First-principles data

tetragonal Al3Zr | PBE | DOS near E_F (about ±0.2 eV): 0.268 states/eV per atom
Zn5SeTe4 [R3m] | PBEsol | volume: 27 Å³/atom
Mo2SeS3, nanosheet, -2.4% uniaxial strain along a shortest lattice vector | HSE06@PBE | calculated E_gap: 2.3 eV
KO4Cl [F-43m], at 3 GPa | HSE06@PBE | calculated lowest direct bandgap: 7.294 eV; vs measured: KO4Cl (Pnma) at ambient pressure: band gap = 6.0 eV (approximate value)
OsPtLi2O6 [R-3], -3% biaxial strain in the (0001) plane | MACE-MPA-0 (machine-learned potential) | strain energy per atom: 12.18 meV/atom | average in-plane stress (σ_xx + σ_yy)/2 (tensile > 0): -6.463 GPa
rock-salt NaBr [Fm-3m], +1.2% biaxial strain in the (001) plane | PBE (remark: without LO-TO splitting) | highest phonon wavenumber at q = 0 (without LO–TO splitting): 135 cm^-1; vs measured: NaBr (Fm-3m): highest zone-centre phonon = 135 cm⁻¹ (film, far-infrared transmission)
Al2Ga2SbAs3 [Fmm2] | PBEsol | lattice parameter a: 8.193 Å | unit-cell edge length b: 8.193 Å | cell length c: 11.56 Å | theoretical density: 4.623 g/cm³ | mean NN distance: 2.480 Å | min. Al–1NN distance: 2.456 Å
K2GeF6 [P-3m1], on the lattice of K2IrF6 | PBEsol (remark: without LO-TO splitting) | highest phonon wavenumber at q = 0 (without LO–TO splitting): 577 cm^-1; vs measured: unstrained K2GeF6 (P-3m1): highest zone-centre phonon = 630 cm⁻¹ (powder, Raman)
Zr2Br5Cl3 [P1], +2.4% biaxial strain in the (010) plane | PBE+D3(BJ) | longest Cl–neighbour distance in the first coordination sphere: 2.684 Å | strain along the (010) plane normal: -0.875 %
Pt2Ga3 [P-3m1] | PBEsol | ρλ along the c-axis: 24.86 10⁻¹⁶ Ω m²
Mo3TaS8 [Imm2], -2.25% biaxial strain in the (010) plane, other dimensions held | GFN1-xTB (tight binding) (remark: doubtful: it relaxed to a cell whose proportions differ from the given one's by over 8%) | DOS near E_F (about ±0.4 eV): 0.329 states/eV per atom | strain energy per atom: 11.01 meV/atom | average in-plane stress (σ_xx + σ_yy)/2 (tensile > 0): -4.833 GPa
Ag3Na3Tl2Se4 [Cm], on the lattice of K2Na3Ag3Se4 | HSE06@PBE | calculated lowest direct bandgap: 1.707 eV
hcp In | SCAN | volume: 26 Å³/atom; vs measured: In (I4/mmm): volume = 26.02 Å³/atom (diffraction)
cubic BiK3, -1% uniaxial strain along [110] | rev-vdW-DF2 | volume: 40 Å³/atom; vs measured: unstrained BiK3 (P63/mmc): volume = 45.17 Å³/atom (diffraction)
Nb2Mo2Se5S [Pm], +2.4% biaxial strain in the (001) plane | PBE (remark: doubtful: the average over energy may be far from the value at the Fermi level itself, and can even change the other way) | DOS near E_F (about ±0.2 eV): 0.420 states/eV per atom
Al2InP3 [Pmm2], +3% uniaxial strain along [010] | r2SCAN | calculated E_gap: 1.7 eV
GaCuF4 [Cmmm], on the lattice of CuInF4 | PBE (remark: doubtful) | DOS near E_F (about ±0.2 eV): 0.262 states/eV per atom
Na3As-type Na3Sb | PBEsol | softest optical mode frequency at q = 0 (negative if unstable): 44.65 cm^-1
alpha-Ga4GeO8 [C2/m], -1% biaxial strain in the (010) plane | MACE-MPA-0 (machine-learned potential) | volume: 11 Å³/atom; vs measured: unstrained Ga4GeO8 (C2/m): volume = 10.84 Å³/atom (diffraction)
CrZr2HfN4 [P4mm] | MACE-MPA-0 (machine-learned potential) (remark: not the ground state) | enthalpy of formation: -1.4 eV/atom
pyrochlore Hf2Y2O7 [Fd-3m], +0.5% uniaxial strain along [110] | PBE (remark: doubtful: the differences between the cells may be largely numerical noise or rounding) | electron band mass: 0.64 m_e
GeCS4 [I-4] | PBEsol | softest optical mode frequency at q = 0 (negative if unstable): 112.3 cm^-1 | mean high-frequency relative permittivity: 7.255 | polarization-averaged long-wavelength refractive index: 2.693 | optical anisotropy Δn (n_e − n_o): 0.045
Zn3Cd3Mg2O8 [P3m1], -1.2% uniaxial strain along [0001] | LDA | electron band mass: 0.14 m_e
CuAg [P4/mmm] | r2SCAN (remark: doubtful: the k-mesh, or the interpolation on it, may be too coarse) | lattice parameter a: 2.774 Å | cell length c: 3.754 Å